compound; symmetry; case; theory; remark; result; lab value
RhPt2Sn; P4/mmm; uniaxial strain ε = +2.4% along [110]; PET-OMat-S (machine-learned potential); -; lowest optical phonon at the zone centre (negative if imaginary) 87.24 cm⁻¹; -
ordered NaTa0.75Nb0.25O3; Im-3m; -; DFT-PBEsol; -; "Poisson's ratio (Hill average) 0.263; longitudinal speed of sound in a polycrystal 7.561 km/s; transverse speed of sound in a polycrystal 4.286 km/s; elastic Debye temperature 615.0 K"; -
CuSiTe3; R-3; -; PBEsol+DMFT; -; calculated band gap 0.00 eV; -
Zr3Ti3Al2Si; P-62m; on the lattice of Zr3Ti3Sn2Si; DFT-PBEsol; -; density of states within about 0.2 eV of the Fermi level 1.212 states/eV per atom; -
silver arsenate; P-43n; +3% (001) biaxial strain, out-of-plane dimension fixed; DFT-HSE06; -; calculated band gap 1.27 eV; unstrained Ag3AsO4 (P-43n): band gap 1.55 eV (powder, diffuse reflectance)
Ir2PdSi2; P4/mbm; -; DFT-PBEsol; -; phonon-limited resistivity at 300 K 21.1 μΩ cm; -
V8Ir; I4/mmm; -; HSEsol; -; volume 12.7 Å³ per atom; -
NiAg8; I4/mmm; -; DFT-r2SCAN; -; "density 10.32 g/cm³; mean distance to the nearest neighbour 2.808 Å; mean distance from the Ni site to its 12 nearest neighbours 2.814 Å"; -
ordered In0.5Ga0.5S0.5Se0.5; R3m; -; r²SCAN+D4; -; hole mass (harmonic mean over directions) 0.372 m_e; -
ordered Sn0.25Si0.375Ge0.375; Pm; uniaxial strain ε = +1% along [001]; SevenNet-0 (machine-learned potential); -; "energy relative to the unstrained cell 0.383 meV/atom; uniaxial stress, positive in tension 0.494 GPa"; -
Pb4HgS3Se2; R3m; -; MACE-MPA-0 (machine-learned potential); without LO-TO splitting; highest zone-center phonon 239 cm⁻¹; -
strontium metasilicate; Pm-3m; uniaxial strain ε = -0.8% along [110]; WC; -; calculated smallest direct gap 3.614 eV; -